{"formula": "orthorhombic HfMoCo₂Si₂", "sg": "Pmc2₁", "xc": "GGA-PBEsol", "remark": "doubtful: it includes the strain energy of another functional's geometry", "E_f [eV per atom]": -0.76}
{"formula": "SnMgO₂", "case": "sheet, -1% in-plane biaxial strain", "xc": "r²SCAN", "E_strained − E_unstrained [meV atom⁻¹]": 1.109, "mean in-plane 2D stress (positive = tensile) [N/m]": -1.021}
{"formula": "GeSe (germanium(II) selenide)", "case": "sheet, -1.5% in-plane biaxial strain", "xc": "r²SCAN", "CBM depth below vacuum [eV]": 3.22}
{"formula": "ZnSiO3", "sg": "Pnma", "xc": "HSE03", "calculated E_gap [eV]": 5.49}
{"formula": "NaSbO3", "sg": "P4/mbm", "xc": "LDA", "remark": "doubtful: it includes the strain energy of another functional's geometry", "energy relative to the Pnma phase [meV atom⁻¹]": 34.15}
{"formula": "PbSn₃O₄", "case": "sheet", "xc": "rVV10", "remark": "doubtful", "CBM depth below vacuum [eV]": 2.94}
{"formula": "trigonal PbCdTe₂", "sg": "P3m1", "xc": "PET-OMat-S (machine-learned potential)", "atomic volume [Å³/atom]": 42.2}
{"formula": "Y2Ru3Ni", "sg": "R-3m", "case": "+2% biaxial strain in the (11-20) plane", "xc": "RPBE", "electronic DOS in a window of about ±0.2 eV centered on the Fermi energy [states/eV per atom]": 0.766}
{"formula": "ferroelectric lithium metaniobate", "case": "uniaxial strain ∥ [11̄00]: -1%", "xc": "GGA-PBEsol", "atomic volume [Å³/atom]": 10.5, "experiment": "unstrained LiNbO3 (R3c): volume = 10.62 Å³/atom (293 K, diffraction)"}
{"formula": "orthorhombic ordered Ge₀.₂Si₀.₈C", "sg": "Imm2", "xc": "r²SCAN", "atomic volume [Å³/atom]": 10.6}
{"formula": "cubic PdSi (palladium monosilicide)", "sg": "P2₁3", "xc": "GGA-PBE", "atomic volume [Å³/atom]": 14.5, "experiment": "PdSi (Pnma): volume = 14.65 Å³/atom (diffraction)"}
{"formula": "tetragonal ordered Cd₀.₅Zn₀.₅Te", "sg": "P4̄m2", "xc": "GGA-PBEsol", "remark": "without LO-TO splitting", "highest phonon wavenumber at q = 0 (without LO–TO splitting) [cm^-1]": 173}
{"formula": "cubic CdZnIn₄O₈", "sg": "F4̄3m", "xc": "LDA", "calculated E_gap [eV]": 1.08}
{"formula": "MoO₃ (molybdic anhydride)", "case": "sheet, +0.75% in-plane biaxial strain", "xc": "GGA-PBE", "CBM depth below vacuum [eV]": 6.54}
{"formula": "orthorhombic ordered W₀.₅Mo₀.₅", "sg": "Cmmm", "xc": "SevenNet-l3i5 (machine-learned potential)", "E_f [eV per atom]": -0.04}
{"formula": "Mn2CuAl", "sg": "Pmmm", "xc": "GGA-PBE", "net magnetic moment μ [μB/atom]": 1.34}
{"formula": "trigonal In₃Ga₂BN₆", "sg": "P3m1", "case": "external pressure of 7.5 GPa", "xc": "HSE06@PBE", "calculated lowest direct band-gap energy E_dir [eV]": 1.304}
{"formula": "TaSnTe4", "case": "sheet, +3% biaxial strain in its plane", "xc": "GGA-PBE", "lowest Γ-point phonon frequency excluding acoustic modes (imaginary reported as negative) [cm^-1]": -52.81}
{"formula": "orthorhombic ZrWSi₄", "sg": "F222", "xc": "GGA-PBEsol", "E_f [eV per atom]": -0.48}
{"formula": "CdI₂ (cadmium diiodide)", "case": "sheet", "xc": "PBEsol+D3", "CBM depth below vacuum [eV]": 3.57}
{"formula": "2H-AuAlO₂", "sg": "P6₃/mmc", "xc": "GGA-PBE", "atomic volume [Å³/atom]": 11.5}
{"formula": "rhombohedral ordered Sc₀.₈In₀.₂N", "sg": "R3̄m", "case": "biaxially strained by +0.75% in the (101̄0) plane", "xc": "GGA-PBE", "unit cell dimension a [Å]": 3.228, "unit-cell edge length c [Å]": 39.57, "mass density [g/cc]": 5.060, "average nearest-neighbour interatomic distance [Å]": 2.266, "shortest bond length from N to its first coordination sphere [Å]": 2.247, "longest N bond length in the first coordination shell [Å]": 2.344}
{"formula": "hexagonal LaGaGe", "sg": "P6̄m2", "xc": "MACE-MPA-0 (machine-learned potential)", "lowest Γ-point phonon frequency excluding acoustic modes (imaginary reported as negative) [cm^-1]": -76.91}
{"formula": "LuBiAl2O6", "sg": "Fm-3m", "xc": "GGA-PBEsol", "compression modulus [GPa]": 213}